Computed values

Task: estimate the HSE06+D3 result for 3R-WS₂ in R3m (+6.75% shear strain between [11-20] and [0001]) (remark: without LO-TO splitting).
Answer: ω_max(Γ) 457 cm^-1
In the lab, WS2 (P63/mmc) shows a highest zone-centre phonon of 438 cm⁻¹ (at 300 K, by infrared reflectance, on a pressed pellet).